NbN [I41md] was studied in HSE06, where its calculated E_gap equals 0.84 eV. When NbN (Fm-3m) is measured, the band gap is 0 eV (a metal, no gap).

Hg6SeS2Te3 [P31m, #157] was studied in Stillinger-Weber (force field), where its G_H equals 16.19 GPa, its Hill-averaged Young's modulus equals 43.76 GPa, its elastic stiffness constant C11 equals 69.34 GPa, its elastic stiffness constant C12 equals 39.06 GPa, its elastic stiffness constant C13 equals 36.86 GPa and its elastic stiffness constant C33 equals 79.14 GPa.

Within PBE+D3(BJ), NaGa4 [I4/mmm, #139] (-3.6% biaxial strain in the (001) plane) is found to have a mean atomic volume of 18.6 Å³ per atom. In experiments on unstrained NaGa4 (I4/mmm), the volume is 19.96 Å³/atom (diffraction).

Within PBE, Pb2SnTi3O9 [P4/mmm] (at 2 GPa) is found to have a mean atomic volume of 12.3 Å³ per atom.

Within PBEsol, WS3 [P4/ncc, #130] (at 6 GPa) is found to have a relative change in volume ΔV/V_0 of -17.05 %.

Within r²SCAN, Cd2SSe [P-6m2] (+2.4% biaxial strain in the (0001) plane, other dimensions held) is found to have a lowest optical phonon frequency at Γ (imaginary shown as negative) of 43.67 cm^-1.

AgAl [P-6m2, #187] (+0.8% uniaxial strain along [0001]) was studied in PBE, where its lowest optical phonon frequency at Γ (imaginary shown as negative) equals 122.1 cm^-1.

Ti2CN [Pmm2, #25] was studied in PBEsol, where its mean atomic volume equals 9.6 Å³ per atom.

An atomically thin sheet of SiSe2 was studied in HSEsol, where its electron affinity equals 5.13 eV.

Within revPBE+D3, GaSBr [Pmmn] (-2.4% uniaxial strain along [010]) is found to have a strain energy of 2.643 meV atom⁻¹ and a σ_uniaxial (tensile > 0) of -1.498 GPa.

Within PBEsol+SOC, LaH3 [Fm-3m] is found to have a density of states N(E) averaged over approximately E_F ± 0.2 eV of 0.034 states/eV per atom.

Within HSE06, an atomically thin sheet of InOCl is found to have a calculated E_gap of 3.99 eV.

Within rSCAN, Li8HfO6 [R-3, #148] is found to have a calculated minimum vertical band gap of 6.111 eV.

SnBiGaTe4 [R3m, #160] (on the lattice of SnBiSbTe4) was studied in rev-vdW-DF2, where its density of states N(E) averaged over approximately E_F ± 0.2 eV equals 0.364 states/eV per atom.

Na2AuCuO4 [Amm2] was studied in SevenNet-0 (machine-learned potential), where its lowest optical phonon frequency at Γ (imaginary shown as negative) equals 89.23 cm^-1.

ordered Ge0.5Si2.5N4 [Pm, #6] (-3.6% biaxial strain in the (100) plane, other dimensions held) was studied in PBE0, where its calculated E_gap equals 6.76 eV.

Within MACE-MPA-0 (machine-learned potential), ζ-Fe2N-type W2C is found to have a mean atomic volume of 12.7 Å³ per atom.

beta-Si3N4 (started as P63/m) was studied in HSE06@PBE, where its calculated E_gap equals 5.72 eV. In experiments on Si3N4 (amorphous), the band gap is 5.0 eV (stoichiometric).

ordered Sn0.3Si0.7 [R3m, #160] was studied in LDA, where its G_H equals 50.31 GPa, its Hill-averaged Young's modulus equals 123.5 GPa, its elastic stiffness constant C11 equals 147.9 GPa, its elastic stiffness constant C12 equals 42.26 GPa, its elastic stiffness constant C13 equals 34.70 GPa and its elastic stiffness constant C33 equals 161.9 GPa.

VW [R-3m, #166] was studied in PBEsol, where its total-energy difference E − E(ordered Cmmm) equals 1.047 meV atom⁻¹.

Within PET-MAD-S 1.6 (machine-learned potential), Ga4Al3P3As4 [R3m, #160] is found to have a G_H of 43.04 GPa, a Hill-averaged Young's modulus of 107.3 GPa, an elastic stiffness constant C11 of 136.2 GPa, an elastic stiffness constant C12 of 41.90 GPa, an elastic stiffness constant C13 of 33.50 GPa and an elastic stiffness constant C33 of 146.1 GPa.

Within PET-OMat-S (machine-learned potential), ZrRuC [P-62m, #189] (+2.4% biaxial strain in the (11-20) plane) is found to have a strain energy of 19.23 meV atom⁻¹ and a half-trace of the in-plane stress tensor (compression negative) of 9.739 GPa.

Within LDA, ZrSiO4 [Pnc2, #30] (on the lattice of ZrTiO4) is found to have an effective mass of electrons of 1.14 m_0.

ordered In0.5Al0.5N [P3m1, #156] (-0.5% uniaxial strain along [0001]) was studied in PBEsol (remark: doubtful), where its static dielectric constant κ equals 10.9.

PtCu [P4/mmm, #123] (at 3 GPa) was studied in PBE, where its density of states N(E) averaged over approximately E_F ± 0.2 eV equals 0.876 states/eV per atom and its ⟨v_F⟩ equals 4.060 10⁵ m/s.

Within HSE06@PBE, Ga2InN3 [P-3m1] (+1% uniaxial strain along [11-20]) is found to have a calculated E_gap of 1.19 eV.

TlGaBi2 [P4/mmm, #123] (on the lattice of TlInBi2) was studied in PBE, where its calculated E_gap equals 0.00 eV.

Within MACE-MPA-0 (machine-learned potential), Os2B3C [Pmn2_1, #31] (at 12 GPa) is found to have a mean atomic volume of 8.6 Å³ per atom.

Within TPSS, Ga6N3P2As [P3m1, #156] is found to have a calculated E_gap of 0.00 eV.

Within rev-vdW-DF2, VPtTe4 [P2/m] (at 6 GPa) is found to have a magnetic moment of 0.26 μB/atom.

Within SevenNet-l3i5 (machine-learned potential), Mg3Cu2O5 [I4/mmm, #139] is found to have a G_H of 68.54 GPa, a Hill-averaged Young's modulus of 180.3 GPa, an elastic stiffness constant C11 of 274.3 GPa, an elastic stiffness constant C12 of 90.49 GPa, an elastic stiffness constant C13 of 130.5 GPa and an elastic stiffness constant C33 of 215.1 GPa.

Within PBEsol, rutile VO2 [P42/mnm] (on the lattice of TiO2) is found to have a density of states N(E) averaged over approximately E_F ± 0.2 eV of 0.630 states/eV per atom, a spin polarization near E_F of 99.93 % and a largest atomic spin magnetic moment of 0.866 Bohr magnetons.